DFT (r2SCAN) predicts that PdNbHf (P4/nmm) has a unit cell dimension a of 3.415 Å, a lattice parameter c of 9.317 Å, a volumetric mass density of 11.55 g/cm^3, a ⟨dNN⟩ of 2.757 Å and an average nearest-neighbor distance around Pd (CN = 14) of 3.030 Å.

DFT (r2SCAN) predicts that CoRu₂Ta (P4/mmm) has a unit cell dimension a of 3.793 Å, a lattice parameter c of 3.788 Å, a volumetric mass density of 13.47 g/cm^3 and a ⟨dNN⟩ of 2.680 Å.

DFT (PBEsol) predicts that D022 Al₃V has a unit cell dimension a of 3.738 Å, a lattice parameter c of 8.246 Å, a volumetric mass density of 3.801 g/cm^3, a ⟨dNN⟩ of 2.643 Å and an average nearest-neighbor distance around Al (CN = 12) of 2.736 Å. In experiments on it, a = 3.78, c = 8.33 Å (D0_22).

DFT (r2SCAN) gives TaV₂TiC₄ (R3m) a unit cell dimension a of 3.034 Å, a lattice parameter c of 29.46 Å, a volumetric mass density of 8.033 g/cm^3 and a ⟨dNN⟩ of 2.128 Å.

DFT (r2SCAN) gives wurtzite CdS (P63mc) (-2% uniaxial strain along [0001]) a unit cell dimension a of 4.192 Å, a lattice parameter c of 6.631 Å, a volumetric mass density of 4.755 g/cm^3, a ⟨dNN⟩ of 2.541 Å, a d_min(S–first shell) of 2.541 Å and a maximum first-shell bond length around sulfur of 2.542 Å. As measured, unstrained CdS (hexagonal, P63mc) has a = 4.137 Å and a density of 4.82 g/cm³ (298 K).

DFT (PBEsol) predicts that MgZn2WO6 (R3) has a unit cell dimension a of 5.166 Å, a lattice parameter c of 13.81 Å, a volumetric mass density of 6.789 g/cm^3 and a ⟨dNN⟩ of 1.913 Å.

DFT (r2SCAN) gives Si₂CGe (I4̄2d) ((001) in-plane biaxial strain of -2.25%) a unit cell dimension a of 4.859 Å, a lattice parameter c of 9.803 Å, a volumetric mass density of 4.041 g/cm^3, a ⟨dNN⟩ of 2.031 Å, a d_min(Ge–first shell) of 2.327 Å and a maximum first-shell bond length around germanium of 2.327 Å.

DFT (r2SCAN) gives Cu₂B₂SSe₃ (C2) a unit cell dimension a of 10.74 Å, a b of 5.262 Å, a lattice parameter c of 5.165 Å, a volumetric mass density of 5.373 g/cm^3, a ⟨dNN⟩ of 2.078 Å and a conventional unit-cell parameter β of 117.8 deg.

DFT (r2SCAN) predicts that antiperovskite Co₄N ((111) in-plane biaxial strain of +3%) has a unit cell dimension a of 3.745 Å, a volumetric mass density of 7.915 g/cm^3, a ⟨dNN⟩ of 2.017 Å, a d_min(Co–first shell) of 1.872 Å, a maximum first-shell bond length around cobalt of 2.698 Å and an out-of-plane strain ε⊥ for the (111) orientation of -2.835 %. Experimentally, unstrained Co4N (Pm-3m) has a = 3.738 Å.

DFT (r2SCAN) predicts that ilmenite-type TiZnO₃ (+1.5% strain applied along the [0001] axis) has a unit cell dimension a of 5.055 Å, a lattice parameter c of 14.08 Å, a volumetric mass density of 5.156 g/cm^3, a ⟨dNN⟩ of 1.901 Å, a d_min(Ti–first shell) of 1.869 Å and a maximum first-shell bond length around titanium of 2.093 Å. Experiment gives unstrained TiZnO3 (R-3) a density of 5.16 g/cm³. Experiment gives unstrained TiZnO3 (ilmenite, R-3) a = 5.08, c = 13.933 Å.

hybrid DFT (HSE06) predicts that ZnBeGe₂As₄ (I4̄) has a unit cell dimension a of 5.539 Å, a lattice parameter c of 11.06 Å, a volumetric mass density of 5.083 g/cm^3, a ⟨dNN⟩ of 2.337 Å, a d_min(As–first shell) of 2.275 Å and a maximum first-shell bond length around arsenic of 2.451 Å.

DFT (r2SCAN) gives sinoite (Si₂N₂O) (-1% strain applied along the [001] axis) a unit cell dimension a of 8.900 Å, a b of 5.506 Å, a lattice parameter c of 4.807 Å, a volumetric mass density of 2.825 g/cm^3, a ⟨dNN⟩ of 1.661 Å and a d_min(O–first shell) of 1.626 Å. In experiments on Si2N2O (Cmc21), a = 8.871, b = 5.491, c = 4.85 Å (diffraction, on the paper's own axes). In experiments on unstrained Si2N2O (orthorhombic, Cmc21), the density is 2.81 g/cm³ (theoretical density).

DFT (r2SCAN) predicts that InGa3P3Sb (P3m1) (+1.6% biaxial strain in the (11-20) plane) has a unit cell dimension a of 4.084 Å, a lattice parameter c of 13.58 Å, a volumetric mass density of 4.618 g/cm^3, a ⟨dNN⟩ of 2.445 Å, a d_min(Ga–first shell) of 2.370 Å and a maximum first-shell bond length around gallium of 2.694 Å.

r²SCAN+D3(BJ) gives 2H-WS₂ (-4.5% strain applied along the [11̄00] axis) a unit cell dimension a of 3.072 Å, a lattice parameter c of 12.47 Å, a volumetric mass density of 7.859 g/cm^3, a ⟨dNN⟩ of 2.370 Å, a d_min(W–first shell) of 2.370 Å and a maximum first-shell bond length around tungsten of 2.407 Å. Experiment gives unstrained WS2 (hexagonal, P63/mmc) a = 3.155, c = 12.35 Å. Experiment gives unstrained WS2 (tungstenite, hexagonal, P63/mmc) a density of 7.5 g/cm³ (283 K).

DFT (r2SCAN) predicts that Pb3Sn2S3Se2 (R3m) (at 0.5 GPa) has a unit cell dimension a of 4.224 Å, a lattice parameter c of 51.79 Å, a volumetric mass density of 6.931 g/cm^3 and a ΔV/V0 of -0.845 %.

DFT (r2SCAN) predicts that ZrMoHfCN₂ (Cmcm) has a unit cell dimension a of 4.528 Å, a b of 13.57 Å, a lattice parameter c of 4.508 Å, a volumetric mass density of 9.727 g/cm^3, a ⟨dNN⟩ of 2.213 Å and a d_min(N–first shell) of 2.224 Å.